DFT results

KFeZr$_2$O$_6$ (Amm2) by GGA-PBEsol (remark: not the ground state) → ρ 4.442 g/cm³, average distance from each atom to its closest neighbor 2.066 Å, unit cell dimension a 8.151 Å, unit-cell parameter b 5.674 Å, lattice parameter c 6.035 Å, average Fe-site bond length (first coordination sphere) 1.834 Å
SnGe$_2$O$_6$ (C222), at 4 GPa by r²SCAN → computed electronic band gap 3.42 eV
GePb$_3$ (P$\bar{4}$m2) by GGA-PBE → bulk modulus B$_0$ 30 GPa
ordered Sn$_{0.125}$Si$_{0.875}$C (Pm) by SevenNet-0 (machine-learned potential) → bulk modulus B$_0$ 200 GPa
Ru4Pt2NiAl7 (P4mm), at 6 GPa by PET-MAD-S 1.6 (machine-learned potential) → average volume per atom 12.9 Å3/atom
Sr$_2$PdCdO$_4$ (P4/mmm) by r²SCAN (remark: doubtful) → density of states within about 0.2 eV of the Fermi energy 0.161 states/eV per atom
YTaO$_4$ (P$\bar{4}$m2) by GGA-PBEsol → lowest optical phonon frequency at Γ (imaginary shown as negative) -163.2 cm⁻¹
Mo$_6$C$_5$ (C2/m) by PET-OMat-S (machine-learned potential) → bulk modulus B$_0$ 163 GPa
BaAl2TiO6 (R32) by GGA-PBE → ρ 4.976 g/cm³, average distance from each atom to its closest neighbor 1.935 Å, unit cell dimension a 5.348 Å, lattice parameter c 13.55 Å, ⟨d⟩ from the Ba site to its 3 NNs 2.494 Å
ordered Mg$_{0.5}$Zn$_{0.5}$O (Cmmm) by GGA-PBEsol → lowest optical phonon frequency at Γ (imaginary shown as negative) 62.85 cm⁻¹, one-third of the trace of the high-frequency dielectric tensor 3.611, long-wavelength index of refraction (isotropic average) 1.900
YSc$_4$N$_5$ (C2/m) by PET-OMat-S (machine-learned potential) → bulk modulus B$_0$ 182 GPa
TiMoN2 (R-3m), at 6 GPa by r²SCAN → density of states within about 0.2 eV of the Fermi energy 0.497 states/eV per atom, mean carrier speed at the Fermi energy 5.620 10⁵ m/s
Li$_8$GeO$_6$ (P6$_3$cm) by DFT-LDA → ρ 2.820 g/cm³, average distance from each atom to its closest neighbor 1.852 Å, unit cell dimension a 5.386 Å, lattice parameter c 10.51 Å, ⟨d⟩ from the Ge site to its 4 NNs 1.754 Å [experimental value: a = 5.501, c = 10.722 Å (diffraction)]
BiIn$_3$O$_6$ (R3), +1.2% equibiaxial strain in (11$\bar{2}$0) by MACE-MPA-0 (machine-learned potential) → average volume per atom 14.3 Å3/atom
WS$_2$, nanosheet by GGA-PBE → electron affinity 3.89 eV
NaNb$_4$O$_5$F (P4/mmm), -1% equibiaxial strain in (001) by GGA-PBEsol → average volume per atom 12.6 Å3/atom
Pt (Fm$\bar{3}$m) by DFT-LDA → average volume per atom 14.7 Å3/atom [experimental value: volume = 15.08 Å³/atom (diffraction)]
Pb3Si3N8 (Pm) by GGA-PBEsol → ⟨d⟩ from the Pb site to its 4 NNs 2.137 Å
In$_5$Cl$_9$ (R$\bar{3}$c) by vdW-DF2 (remark: doubtful) → directionally averaged hole effective mass (harmonic mean) 3.060 m_e
Co$_3$Pd (Imm2) by MEAM (force field) → G$_H$ 117.0 GPa, Hill Young's modulus E$_H$ 307.3 GPa, Poisson's ratio (Voigt–Reuss–Hill average) 0.314, longitudinal acoustic velocity (polycrystalline average) 6.734 km s⁻¹, shear sound speed (polycrystalline) 3.510 km s⁻¹, Θ$_D$ (elastic) 505.4 K
ordered Mg$_{0.75}$Zn$_{0.25}$O (Cmmm) by SevenNet-l3i5 (machine-learned potential) → G$_H$ 83.33 GPa, Hill Young's modulus E$_H$ 211.3 GPa, relative total energy (R$\bar{3}$m phase taken as zero) -2.87 meV/atom, Poisson's ratio (Voigt–Reuss–Hill average) 0.268, longitudinal acoustic velocity (polycrystalline average) 7.832 km s⁻¹, shear sound speed (polycrystalline) 4.408 km s⁻¹
ordered Ga$_{0.75}$Al$_{0.25}$P$_{0.75}$As$_{0.25}$ (Cm), +3% equibiaxial strain in (010) by GGA-PBEsol → first-shell Al bond distance (max.) 2.502 Å, lattice strain perpendicular to the (010) planes -1.472 %
Ga$_6$PAs$_5$ (P3m1) by GGA-PBEsol → average volume per atom 22.2 Å3/atom
Y$_2$PCl$_3$ (P4/mmm) by GGA-PBEsol → unit cell dimension a 5.464 Å, lattice parameter c 5.223 Å, ρ 3.356 g/cm³, average distance from each atom to its closest neighbor 2.652 Å, shortest Cl nearest-neighbour distance 2.612 Å, first-shell Cl bond distance (max.) 2.732 Å
Zr$_2$MoSnTe$_8$ (P2/m) by WC → average volume per atom 29.1 Å3/atom
Fe$_2$CoMn (P4/mmm) by rVV10 (remark: doubtful: it includes the strain energy of another functional's geometry) → ΔE$_f$ 0.06 eV per atom
NbMnCoAl (F$\bar{4}$3m), -0.5% equibiaxial strain in (001) by DFT-LDA (remark: without LO-TO splitting) → highest-frequency Γ mode without LO–TO splitting 350 cm⁻¹
ZnFeO$_2$ (P4/mmm) by MACE-MPA-0 (machine-learned potential) → average volume per atom 10.6 Å3/atom
NaBiSe2 (R-3m) by r²SCAN → lowest optical phonon frequency at Γ (imaginary shown as negative) 66.20 cm⁻¹
ordered In$_{0.75}$Ga$_{0.25}$P (Cm), +1% equibiaxial strain in (100) by GGA-PBE → directionally averaged hole effective mass (harmonic mean) 0.125 m_e, strain energy 2.051 meV/atom, mean in-plane stress σ$_∥$ (positive = tensile) 1.335 GPa
ordered Hg$_{0.5}$Zn$_{0.5}$S (P3m1) by r²SCAN → unit cell dimension a 3.972 Å, lattice parameter c 33.19 Å, ρ 6.044 g/cm³, average distance from each atom to its closest neighbor 2.406 Å, shortest Hg nearest-neighbour distance 2.510 Å, first-shell Hg bond distance (max.) 2.542 Å
NbWS$_4$ (Cm), +1.2% equibiaxial strain in (100) by PBE+D3(BJ) → first-shell S bond distance (max.) 2.477 Å, lattice strain perpendicular to the (100) planes -0.369 %